## beta-mercuric sulfide [F-43m]
DFT (LDA) results
mean atomic volume: 25 Å³/atom
experiment: volume 25.05 Å³/atom (diffraction)

## Ge3Si5C5Sn3 [Pm], B at the C position (BC) (site 5 of 5), 10% B doping
DFT (r2SCAN) results
electronic DOS in a window of about ±0.4 eV centered on the Fermi energy: 0.104 states/eV per atom